Crystal  Space group  Case  Method  Remark  Result  lab value
Ba2MgAsSb  -  slab cut parallel to the (100) plane, thickness ≈ 10 Å, indices referred to the ordered cell, Ca substituted for the outermost Ba  PBEsol+D3(BJ)  -  electron affinity χ 2.48 eV  -
Sr2Rh3Sn  R-3m  -  HSE06  -  D(E) averaged from about 0.4 eV below to about 0.4 eV above E_F 0.398 states/eV per atom  -
ZrBr2Cl  Amm2  neutral Cl vacancy, 32-atom cell, from the pure elements  r²SCAN+D3(BJ)  -  formation energy 4.56 eV  -
Sc6ZnBi2  P-62m  (10-10) face, 20.2-Å-thick slab  BEEF-vdW  doubtful: it includes the strain energy of another functional's geometry  γ_surf 1.00 J/m2  -
Sr2SnO2S2  C2/m  (010) face, 5.7-Å-thick slab  PBEsol  -  electron affinity χ 2.39 eV  -
Pt3Te8  R-3  -  r2SCAN  -  D(E) averaged from about 0.4 eV below to about 0.4 eV above E_F 0.459 states/eV per atom  -
Au4In7Bi  P-43m  Sn replacing Bi, 1 in every 4 substituted  BEEF-vdW  doubtful  D(E) averaged from about 0.4 eV below to about 0.4 eV above E_F 0.360 states/eV per atom  -
nickel disilicide (NiSi2)  -  slab cut parallel to the (311) plane, about 15 Å thick, with tin in place of the outermost silicon  PBEsol  -  D(E) averaged from about 0.2 eV below to about 0.2 eV above E_F 0.197 states/eV per atom  -
SnSi3  P1  -  r²SCAN+rVV10  -  median photon energy of the optical transitions 2.810 eV  -
Ga4PAs3  P-4m2  Te replacing P, 1 in every 4 substituted  HSE06  -  calculated largest energy gap near the Fermi level 1.312 eV; calculated ε(lowest unoccupied) − ε(highest occupied) 0.000 eV  Ga4PAs3 (alloy, F-43m): band gap = 1.72 eV (film, photoluminescence)
YSc4Hf  Amm2  Ti replacing Y, 1 in every 6 substituted  r2SCAN  -  a-axis lattice constant 5.193 Å; b-axis lattice constant 3.312 Å; cell parameter along the c axis 17.47 Å; average of the 12 shortest interatomic distances from the doping site 3.250 Å; volumetric strain based on volume per atom -1.905 %  -
KZn2BO3Br2  R32  S replacing O, 1 in every 12 substituted  HSE06  -  a-axis lattice constant 5.021 Å; cell parameter along the c axis 28.49 Å; mean shortest interatomic distance from the doping site 1.857 Å; volumetric strain based on volume per atom 1.014 %  -
Ta4Os3Ru  C2  -  PET-MAD-S 1.6 (machine-learned potential)  -  atomic volume 16.0 Å³/atom  -
Mg2Cd2HgS5  Cm  -  OFR2  -  directionally averaged hole effective mass (harmonic mean) 0.483 m0  -
VPtB  Cmcm  -  SevenNet-0 (machine-learned potential)  -  bulk modulus B 287 GPa  -
TiSi3C4  Cm  -  PBEsol  without LO-TO splitting  highest phonon wavenumber at q = 0 (without LO–TO splitting) 809 1/cm  -
MgLaPdSi2  I-4m2  (100) face, 6.3-Å-thick slab  LDA  -  electron work function 4.06 eV  -
Be2SnSiP4  I-4  (100) face, 5.2-Å-thick slab  r2SCAN  -  electron affinity χ 4.66 eV  -
InAl3P2Sb2  C2  -  PBEsol  -  average electron effective mass 0.35 m0  -
ScIrCoIn  F-43m  neutral antisite In on the Sc sublattice, 32-atom supercell, referenced to the pure elements  PET-MAD-S 1.6 (machine-learned potential)  -  formation energy 2.04 eV  -
Hf8C4N3  C2/m  neutral Hf vacancy (next to 2 C and 3 N), 30-atom supercell, referenced to the pure elements  HSE06  doubtful: it includes the strain energy of another functional's geometry  formation energy 4.62 eV  -
LaScAl2  P4/mmm  Zn replacing Al, 5% Zn-doped  HSE06  -  D(E) averaged from about 0.4 eV below to about 0.4 eV above E_F 0.430 states/eV per atom  -
GeSi6C  R3m  (11-20) surface, 7.4 Å film  r2SCAN  -  average nearest-neighbor distance ⟨d_NN⟩ 2.162 Å; slab thickness between the outermost nuclei 6.427 Å; shortest interatomic distance 1.797 Å  -
CCoTS (Cu2CoSnS4)  I-42m  Mn replacing Cu, 1 in every 8 substituted  PBEsol  doubtful: the moment doesn't fit the electron count, so bands are partly filled on this k-mesh  calculated ε(lowest unoccupied) − ε(highest occupied) 0.000 eV  -